Calculated properties

Task: estimate the LDA result for RbNaS (No. 187).
Answer: mean atomic volume 27 Å³/atom
When RbNaS (P4/nmm) is measured, the volume is 27.78 Å³/atom (diffraction).

Q: What does LDA give for BaSiF6 (No. 166)?
A: The mean atomic volume is 12 Å³/atom.
As measured, it has a volume of 13.08 Å³/atom (diffraction).

Task: estimate the PBEsol result for D0c Pt3Al.
Answer: mean atomic volume 15 Å³/atom

Task: estimate the r2SCAN+SOC result for K2AcAlSe4 (P2/m).
Answer: mean atomic volume 30 Å³/atom

Task: estimate the HSE06 result for zinc-blende CdTe (No. 216).
Answer: mean atomic volume 35 Å³/atom
Measurements on CdTe (F-43m) find a volume of 34.01 Å³/atom (diffraction).

Task: estimate the PBEsol result for Mo5RuAgAl (No. 25).
Answer: mean atomic volume 15 Å³/atom

Task: estimate the BEEF-vdW result for K2CaGeO4 (No. 82).
Answer: mean atomic volume 19 Å³/atom

Task: estimate the HSE06 result for WMoGeSi3 (No. 38).
Answer: mean atomic volume 14 Å³/atom

Task: estimate the HSE06 result for InAu2Bi (No. 6) (at p = 2 GPa) (remark: doubtful: it relaxed to a cell whose proportions differ from the given one's by over 8%).
Answer: mean atomic volume 22 Å³/atom

Q: What does r2SCAN give for CdHgS2 (No. 122) ((100) biaxial strain, ε = +1.5%)?
A: The mean atomic volume is 26 Å³/atom.

Task: estimate the HSE06 result for Ta5NbS6 (P-31m).
Answer: mean atomic volume 15 Å³/atom

Q: What does r2SCAN give for Ti3VIn2 (No. 123) (at p = 10 GPa)?
A: The mean atomic volume is 16 Å³/atom.

Task: estimate the MACE-MPA-0 (machine-learned potential) result for YHfRuIr (No. 139).
Answer: mean atomic volume 19 Å³/atom

Q: What does LDA give for V2MoO8 (Cmm2) (+2% biaxial strain in the (001) plane)?
A: The mean atomic volume is 13 Å³/atom.
As measured, unstrained V2MoO8 (Cmm2) has a volume of 13.18 Å³/atom (diffraction).

Task: estimate the vdW-DF2 result for IrNiSb (No. 129).
Answer: mean atomic volume 17 Å³/atom

Task: estimate the GFN1-xTB (tight binding) result for SiGe (No. 24).
Answer: mean atomic volume 23 Å³/atom

Task: estimate the PBEsol result for PtNi2Al3 (No. 123).
Answer: mean atomic volume 13 Å³/atom

Task: estimate the PET-OMat-S (machine-learned potential) result for PtCu4 (No. 87).
Answer: mean atomic volume 13 Å³/atom

Task: estimate the r2SCAN+rVV10 result for Cd2AgAlTe4 (I-42m).
Answer: mean atomic volume 32 Å³/atom

Task: estimate the HSE06+D3(BJ) result for PdSnS4 (C2/m).
Answer: mean atomic volume 19 Å³/atom

Task: estimate the r2SCAN result for Fe6ZnGe (No. 123) ((001) biaxial strain, ε = -1.6%).
Answer: mean atomic volume 12 Å³/atom

Q: What does r2SCAN-L give for Ti2TaSi3 (No. 47)?
A: The mean atomic volume is 15 Å³/atom.

Q: What does HISS give for BaAg2SiSe4 (No. 121) ((001) biaxial strain, ε = +1%)?
A: The mean atomic volume is 26 Å³/atom.

Task: estimate the r2SCAN-L result for SnSi2Ge3 (No. 119) (uniaxial [001] strain of +2%).
Answer: mean atomic volume 24 Å³/atom

Q: What does r2SCAN+D3(BJ)-ATM give for tetragonal perovskite SrHfO3?
A: The mean atomic volume is 14 Å³/atom.

Q: What does PET-MAD-S 1.6 (machine-learned potential) give for Na2Be2SbAs (No. 187) (m/n superlattice, m = 1, n = 1)?
A: The mean atomic volume is 21 Å³/atom.

Task: estimate the HSE06 result for MgCd4O5 (No. 87) ((100) biaxial strain, ε = -2%).
Answer: mean atomic volume 12 Å³/atom

Q: What does LDA give for NbTa2MoB4 (No. 38)?
A: The mean atomic volume is 11 Å³/atom.

Task: estimate the PET-OMat-S (machine-learned potential) result for HfTi3N4 (No. 221).
Answer: mean atomic volume 10 Å³/atom

Task: estimate the vdW-DF3-opt2 result for NbW3 (No. 131).
Answer: mean atomic volume 17 Å³/atom

Task: estimate the r2SCAN result for rock-salt BaTe (No. 225) ((001) biaxial strain, ε = -1.5%).
Answer: mean atomic volume 43 Å³/atom
Experiment gives unstrained BaTe (Fm-3m) a volume of 42.62 Å³/atom (diffraction).

Q: What does PBEsol give for Mg5OSe4 (No. 71)?
A: The mean atomic volume is 18 Å³/atom.